DFT results

## Ho3Sc2Al4 (P6_3/mcm)
r²SCAN results
shear modulus: 39 GPa
elastic modulus (E): 97 GPa

## Pd3Bi5Te (P3m1)
GGA-PBEsol results
shear modulus: 18 GPa
elastic modulus (E): 50 GPa

## Ba3Fe4O12 (Im-3m)
r²SCAN results
shear modulus: 96 GPa
elastic modulus (E): 235 GPa

## Zn3W3O8 (Cm)
r²SCAN+U results
shear modulus: 71 GPa
elastic modulus (E): 190 GPa

## InAs (R3m)
r²SCAN+rVV10 results
shear modulus: 28 GPa
elastic modulus (E): 73 GPa
experiment: InAs (F-43m): shear modulus 29.5 GPa (isotropic average of measured elastic constants), Young's modulus 76 GPa (polycrystal)

## As2S3 (R-3m)
r²SCAN+rVV10 results
shear modulus: 27 GPa
elastic modulus (E): 67 GPa
experiment: As2S3 (amorphous): shear modulus 6.24 GPa (glass, listed for glass transition range), Young's modulus 15.7 GPa

## Pa2Ru4ZnSn (P4/mmm)
r²SCAN results
shear modulus: 38 GPa
elastic modulus (E): 107 GPa

## RhGe2 (Fm-3m)
r²SCAN results
shear modulus: 16 GPa
elastic modulus (E): 45 GPa